Calculations on Ga4Al3As7 (R3) (at 4 GPa) with LDA (remark: doubtful: the result may owe much to the strain of another method's geometry) yield an electron effective mass of 0.33 electron masses.
With r2SCAN+D3(BJ), we obtain for HfTaNb2S8 (C2/m) a shortest distance from S to its first shell of neighbours of 2.422 Å and a longest distance from S to its first shell of neighbours of 2.548 Å.
Calculations on Cu2B2S3Se (Pc) ([100] axis strained uniaxially by +1.5%) with r²SCAN yield a longest distance from S to its first shell of neighbours of 1.979 Å and a mean transverse strain of -0.374 %.
With HSE06, we obtain for Ge (P43212) (+3% biaxial strain in the (100) plane, other dimensions held) a computed band gap of 0.7 eV.
With r²SCAN, we obtain for Hf4Ni7Ge6 (Im-3m) (at 2.5 GPa) a volume of 14 Å³ per atom.
With LDA, we obtain for MgSc2SnO (P4/mmm) a density of states within about 0.2 eV of the Fermi level of 0.655 states/eV per atom.
With PET-OMat-S (machine-learned potential), we obtain for Y2Pd2O5 (P42/m) a bulk modulus of 136 GPa.
With r²SCAN, we obtain for ZrTi3Pt4In2Sb2 (C2) a hole mass (harmonic mean over directions) of 0.701 m_e.
Experiment gives unstrained Ge3Bi2Te6 (R-3m) a band gap of 0.24 eV (0 K, intrinsic conductivity against temperature). With r2SCAN+rVV10, we obtain for Ge3Bi2Te6 (R-3m) (sheared by +5.4% between the [1-100] and [0001] axes) a computed smallest direct gap of 0.713 eV.
With GGA-PBEsol, we obtain for Fe4Co4PtNi (Amm2) (at 15 GPa) (remark: doubtful) a density of states within about 0.2 eV of the Fermi level of 1.268 states/eV per atom and a spin polarisation near the Fermi level of -3.00 %.
With r²SCAN, we obtain for PbMgSe2 (Pmc21) a formation energy of -1.0 eV per atom.
Calculations on PdPt3Si8 (Pm-3m) with r²SCAN (remark: doubtful) yield a density of states within about 0.4 eV of the Fermi level of 0.260 states/eV per atom.
With GGA-PBEsol, we obtain for Na3WO4 (I-42m) a formation energy of -1.9 eV per atom.
Calculations on Mg3HgSSe3 (Pm) with GGA-PBEsol yield a volume of 26 Å³ per atom.
When unstrained Ni2SiO4 (Fd-3m) is measured, the volume is 9.30 Å³/atom (296 K, diffraction). With GGA-PBEsol, we obtain for Ni2SiO4 (Fd-3m) (+2% biaxial strain in the (001) plane) a volume of 9 Å³ per atom.
Experiment gives BN (F-43m) a = 3.62 Å (cubic) and a density of 3480 kg/m³ (cubic (β)). With r²SCAN, we obtain for c-boron nitride a lattice constant a of 3.613 Å, a density of 3.494 g/cm³ and a mean distance to the nearest neighbour of 1.565 Å.
With GGA-PBEsol, we obtain for ZnPbTi4N2 (P-6m2) (+1.6% biaxial strain in the (0001) plane, other dimensions held) a density of states within about 0.2 eV of the Fermi level of 0.594 states/eV per atom, an energy relative to the unstrained cell of 6.937 meV/atom and a mean in-plane stress, positive in tension of 5.001 GPa.
Calculations on Pb2CdS3 (I4/mmm) with GGA-PBEsol yield a bulk modulus of 57 GPa.
Calculations on CrIr5 (Cmmm) (spins parallel) with GGA-PBEsol yield a volume of 14 Å³ per atom.
Calculations on SrLaAgZn (Pm) (ordered Pm structure with 75% unlike-atom pairs) with HSE06 yield a density of states within about 0.4 eV of the Fermi level of 0.697 states/eV per atom.
With SevenNet-0 (machine-learned potential), we obtain for InGaAlSb3 (Cm) ([001] axis strained uniaxially by +1.5%) a volume of 32 Å³ per atom.
With HSE06, we obtain for Na2HgSnSe4 (I-42m) an electron effective mass of 0.20 electron masses.
Calculations on LaSeO (Cmce) (cell parameters taken from LaSO) with GGA-PBEsol yield an onset of strong absorption (10 per μm) of 1.737 eV, a reflectance at 589 nm of 32.14 %, a refractive index at 589 nm of 3.407, an extinction coefficient at 589 nm of 0.813, a refractive index at 193 nm of 2.330 and an extinction coefficient at 193 nm of 1.410.
With PET-OMAD-S (machine-learned potential), we obtain for BaSiO3 (P212121) (+2.4% biaxial strain in the (001) plane) an energy relative to the unstrained cell of 6.844 meV/atom and a mean in-plane stress, positive in tension of 2.761 GPa.
With r²SCAN, we obtain for SnGe3C10 (R3m) a density of 5.559 g/cm³, a mean distance to the nearest neighbour of 1.716 Å, a lattice constant a of 2.820 Å, a lattice constant c of 59.41 Å and a mean distance from the C site to its 4 nearest neighbours of 1.732 Å.
Calculations on Co5PdNi2 (R3m) (at 10 GPa) with GGA-PBEsol yield a lattice constant a of 2.477 Å, a lattice constant c of 47.98 Å, a density of 10.13 g/cm³, a mean distance to the nearest neighbour of 2.418 Å, a shortest distance from Co to its first shell of neighbours of 2.395 Å and a longest distance from Co to its first shell of neighbours of 2.595 Å.
Calculations on Cs2CeCl6 (P-3m1) with PET-OMat-S (machine-learned potential) yield a bulk modulus of 9 GPa.
With GGA-PBEsol, we obtain for Co4NiCu (P-6) (remark: without LO-TO splitting) a highest zone-center phonon of 304 cm⁻¹.
Calculations on Ni2AgIr4 (Imm2) with r²SCAN yield a formation energy of 0.1 eV per atom.
With GGA-PBEsol, we obtain for HfPd6Ag (Cmmm) (Cmmm ordering) (remark: doubtful: it relaxed to a cell whose proportions differ from the given one's by over 8%) a volume of 15 Å³ per atom.
In the lab, MnAs (P63/mmc) shows a formation enthalpy of -56.91 kJ/mol, or -0.2949 eV/atom (powder). Calculations on MnAs (P63/mmc) with GGA-PBEsol yield a formation energy of -0.2 eV per atom.
Calculations on aluminum antimonide (AlSb) (R-3m) (at 2 GPa) with TPSS yield a density of states within about 0.2 eV of the Fermi level of 0.517 states/eV per atom and a mean Fermi velocity of 13.83 10⁵ m/s.